Calculated properties

When gallium phosphide (F-43m) is calculated with r2SCAN (remark: on a k-mesh that may miss the band edges), the calculated energy gap is 1.85 eV. Experiment gives it a band gap of 2.26 eV (300 K). We ran HSE06 on a Hf vacancy defect (v_Hf) in monoclinic hafnium oxide (charge -1, spin 1/2, about C1 symmetry, nucleus: Hf with 7 O at 2.05 to 2.24 Å, 5.77 Å from the atom with the most spin) (remark: the state is in doubt; the isotropic part lacks core polarization) and found that its smallest-magnitude principal value of the ¹⁷⁷Hf hyperfine tensor is 0.97 MHz, its ¹⁷⁷Hf principal hyperfine coupling constant (middle by magnitude) is 0.98 MHz and its largest-magnitude principal value of the ¹⁷⁷Hf hyperfine tensor is 1.25 MHz. We ran rev-vdW-DF2 on the reaction Zn(Me-amd)* → Zn* + Me-amd* on Ru(0001) (Me-amd: N,N'-dimethylacetamidinate) (remark: this method puts whole depositions too far uphill) and found that its ΔEr (each adsorbed species calculated separately) is -0.42 eV. When ScIr3B4 (P63/m) (r2SCAN structure) is calculated with r2SCAN, the average Fermi velocity is 4.38 ×10⁵ m/s. We ran r2SCAN+rVV10 on the reaction Hf-O + H2O → Hf-OH + H-O of one molecule with one Hf-O bond in amorphous HfAl2O5 (at one 2.23 Å bond picked as typical, with the attacked Hf bonded to 5 O, and the leaving O to 1 Al and 2 Hf at angles of 100° and 140° to the bond) (remark: this method missed its lab check on reaction energies; a learned potential made the glass; other bonds change too; the search is unsure in glasses with a metal; the molecule falls apart with no barrier) and found that its E(product) − E(empty glass) − E(free molecule) is 0.16 eV. When an N atom (in C10H28N5Ta; bonded to 2 C and Ta; N-C 1.32 to 1.47 Å, N-Ta 2.23 Å) of reacted Ta(NMe2)5 (split into C10H28N5Ta (on Ir and O) and 2 × H (on Ir)) on p(2×2)-O/Ir(111) (0.25 ML, fcc hollow) (at a coverage of 0.98/nm²) is calculated with r2SCAN+rVV10 (remark: other products may be lower), the z − z(top heavy atom of the adsorbate-free surface) is 1.6 Å. We ran r2SCAN + SOC + Boltzmann transport with a constant mean free path on RhIn3 (P42/mnm) (r2SCAN structure) (remark: the same calculation in r2SCAN missed its lab check; a component's sign depends on the scattering that is assumed) and found that its ordinary RH at 295 K (H ∥ a, low-field limit, negative if electron-like) is 4.66 ×10⁻¹⁰ m³/C, its weak-field ordinary Hall constant at 295 K for a c-axis field (positive if hole-like) is -19.3 ×10⁻¹⁰ m³/C and its ordinary RH at 295 K (low-field limit, directional average, negative if electron-like) is -3.35 ×10⁻¹⁰ m³/C. We ran B3LYP-D4/C-PCM with 12 explicit outer waters on the [La(NH2OH)(H2O)7]3+ cation in aqueous media (dodecahedral, singlet, ligand bound by 1 O on N, protonated at amine N; ligand, in any protonation state: hydroxylamine) and found that its mean bond length from La to the ligand's O on N is 2.591 Å, its average La–Ow bond distance is 2.633 Å, its number of solute–outer water hydrogen bonds with the solute as donor is 13 and its number of H-bonds accepted from outer-shell waters is 3. We ran HSE06 on monoclinic (P21/c) HfO2 with Al on 12.5% of the cation sites, Ti on 6.25% of the cation sites and compensating vacancies on 3.12% of the O sites (stress-free, one quasi-random Hf26Al4Ti2O62 cell) (remark: not checked against measurements) and found that its minimum pseudocubic lattice parameter is 5.076 Å, its second-longest pseudocubic lattice parameter is 5.091 Å and its longest pseudocubic lattice constant is 5.268 Å. When the gas-phase reaction Sr(dmae)2 → Sr(dmae) + dmae (dmae: 2-dimethylaminoethoxo) is calculated with PBE0-D3(BJ), the Sr-L bond length in the reactant (L = leaving ligand, bound through O) is 2.246 Å, the Sr-L bond length in the reactant (L = leaving ligand, bound through N) is 2.700 Å, the total bond order to the leaving ligand (Wiberg-Mayer analysis) is 0.36, the Bader charge of the leaving ligand in the reactant is -0.80 e and the electronic dissociation energy to frozen fragments is 446 kJ/mol. When a Ga atom (bonded to 4 O; 3.03 Å from the defect) at an O vacancy (charge +2; the missing O was bonded to 2 In and 2 Zn; nearest metals Zn at 1.7 Å, In at 2.6 Å, Ga at 3.0 Å, Zn at 3.1 Å and Zn at 3.2 Å) in amorphous phase of In-Ga-Zn-O with 1:1:2 cation stoichiometry is calculated with LAK on r2SCAN geometries (remark: such values missed their lab check; a learned potential made the glass; includes a lasting rearrangement of the glass), the ⁷¹Ga quadrupolar coupling constant C_Q is 12.6 MHz. We ran r2SCAN on InP (F-43m) with Cd on 3.12% of the In sites (6.1×10²⁰ cm⁻³) (periodic array of neutral dopants, at the undoped r2SCAN+rVV10 lattice, site symmetry -43m) (remark: not checked against measurements) and found that its mean NN distance dNN of Cd is 2.546 Å, its Cd off-center displacement is 0.00 Å and its average nearest-neighbor distance of the replaced atom in the undoped crystal is 2.549 Å.